Co$_{2}$Fe$_{2}$YZr in Imm2 was studied in MACE-MPA-0 (machine-learned potential), where its G$_{H}$ equals 40.00 GPa and its Hill Young's modulus E$_{H}$ equals 107.8 GPa.
N$_{4}$Zr$_{3}$ in Fd$\bar{3}$m was studied in DFT (PBEsol), where its G$_{H}$ equals 84.22 GPa, its Hill Young's modulus E$_{H}$ equals 223.7 GPa, its C$_{11}$ equals 298.4 GPa, its C$_{12}$ equals 175.9 GPa and its C$_{44}$ equals 104.3 GPa. Experiment gives N4Zr3 (Pnma) a Young's modulus of 171.5 GPa (film, mean of five paired hardness and modulus readings).
Within MACE-MPA-0 (machine-learned potential), zinc-blende AsGa is found to have a G$_{H}$ of 33.21 GPa, a Hill Young's modulus E$_{H}$ of 85.06 GPa, a C$_{11}$ of 91.98 GPa, a C$_{12}$ of 50.91 GPa and a C$_{44}$ of 45.84 GPa. In experiments on AsGa (F-43m), the shear modulus is 46.6 GPa, the Young's modulus is 118 GPa, the C11 is 119.2 GPa (single crystal), the C12 is 56.6 GPa (zincblende) and the C44 is 60 GPa (cubic).
AlGaInP$_{3}$ in Imm2 was studied in PET-OMAD-S (machine-learned potential), where its G$_{H}$ equals 36.37 GPa and its Hill Young's modulus E$_{H}$ equals 93.85 GPa.
Ge-I was studied in GFN1-xTB (tight binding), where its G$_{H}$ equals 32.89 GPa, its Hill Young's modulus E$_{H}$ equals 85.22 GPa, its C$_{11}$ equals 104.1 GPa, its C$_{12}$ equals 52.16 GPa, its C$_{44}$ equals 38.54 GPa and its Poisson's ratio (Voigt–Reuss–Hill average) equals 0.295. Experiment gives Ge (Fd-3m) a shear modulus of 54.8 GPa, a Young's modulus of 131.9 GPa (298 K), a C11 of 126 GPa (cubic, single crystal), a C12 of 48.3 GPa (single crystal, 298 K, adiabatic), a C44 of 66.66 GPa (single crystal, 298 K) and a Poisson's ratio of 0.278 (close to -s12/s11, cube-axis value).
Mg$_{4}$SeSnTe$_{4}$ in R3m was studied in PET-OMAD-S (machine-learned potential), where its G$_{H}$ equals 31.30 GPa, its Hill Young's modulus E$_{H}$ equals 77.68 GPa, its C$_{11}$ equals 90.43 GPa, its C$_{12}$ equals 29.13 GPa, its C$_{13}$ equals 31.72 GPa and its C$_{33}$ equals 83.98 GPa.
Within PET-MAD-S 1.6 (machine-learned potential), AlCu$_{2}$GaTe$_{4}$ in I$\bar{4}$ is found to have a G$_{H}$ of 23.51 GPa, a Hill Young's modulus E$_{H}$ of 61.25 GPa, a C$_{11}$ of 70.59 GPa, a C$_{12}$ of 42.30 GPa, a C$_{13}$ of 42.34 GPa and a C$_{33}$ of 70.21 GPa.
Within SevenNet-l3i5 (machine-learned potential), Co$_{3}$Ni$_{3}$Pt$_{2}$ in P$\bar{4}$m2 is found to have a G$_{H}$ of 100.9 GPa, a Hill Young's modulus E$_{H}$ of 263.5 GPa, a C$_{11}$ of 312.2 GPa, a C$_{12}$ of 192.9 GPa, a C$_{13}$ of 179.3 GPa and a C$_{33}$ of 308.7 GPa.